DFT results

hybrid DFT (HSE06) gives B2 MnPd in Pm-3m (+2.4% biaxial strain in the (001) plane) (remark: not the ground state; doubtful) an E_strained − E_unstrained of -6.708 meV per atom. DFT-PBEsol predicts that Ga2Sb4N3As3 in Pmm2 has a cell volume per atom of 19.6 Å3/atom. Stillinger-Weber (force field) predicts that HgZn3S3Te in R3m has a cell volume per atom of 23.0 Å3/atom. DFT (r2SCAN) predicts that MgZn2O3 in I4/mmm (+0.8% biaxial strain in the (001) plane) has a cell volume per atom of 9.7 Å3/atom. DFT (r2SCAN) gives Y3Zn2CdIn6 in C2/m a cell volume per atom of 22.9 Å3/atom. DFT-PBEsol predicts that Cd2Zn2SSe3 in P3m1 (remark: doubtful) has a static dielectric constant κ of 10.4. r2SCAN+D3(BJ) gives Sc5RuAl4 in P4/mmm a cell volume per atom of 18.2 Å3/atom. DD-RSH-CAM gives SrSiAs2 in I-42d a theoretical lowest direct bandgap of 1.692 eV. TPSS gives Ti4Ru3Cu in Pmmm (on the lattice of Ti4Co3Cu) a density of states N(E) averaged over approximately E_F ± 0.2 eV of 0.603 states/eV per atom. DFT-PBEsol gives Zr2Ga in I4/mmm a cell volume per atom of 19.3 Å3/atom. Experimentally, Zr2Ga (I4/mcm) has a volume of 20.39 Å³/atom (diffraction). rVV10 gives ZrS3 (zirconium trisulphide) in P21/m (+3% uniaxial strain along [010]) an E_strained − E_unstrained of 7.518 meV per atom and a longitudinal stress in uniaxial tension (+) or compression (−) of 3.693 GPa. DFT-PBEsol gives Cs2Rb2CdP2 in R-3m an electron effective mass m* of 0.29 m_0. MACE-MPA-0 (machine-learned potential) gives ZrNbMo in I4mm (remark: without LO-TO splitting) an ω_max(Γ) of 201 cm⁻¹. DFT (r2SCAN) predicts that CaSnTe2 in R-3m has an electron effective mass m* of 0.22 m_0. DFT-PBEsol gives WO3 (tungstic oxide) in P-421m (-2.25% biaxial strain in the (100) plane) (remark: doubtful: two programs disagree under PBEsol) an avg. in-plane stress (+ = tension) of -3.089 GPa. PET-OMat-S (machine-learned potential) predicts that Ru3IrNi2 in P3m1 has a Voigt–Reuss–Hill shear modulus of 126.2 GPa, a Young's modulus (Voigt–Reuss–Hill average) of 326.0 GPa, a single-crystal elastic constant C11 of 464.7 GPa, a single-crystal elastic constant C12 of 172.0 GPa, a single-crystal elastic constant C13 of 154.6 GPa and a single-crystal elastic constant C33 of 459.6 GPa.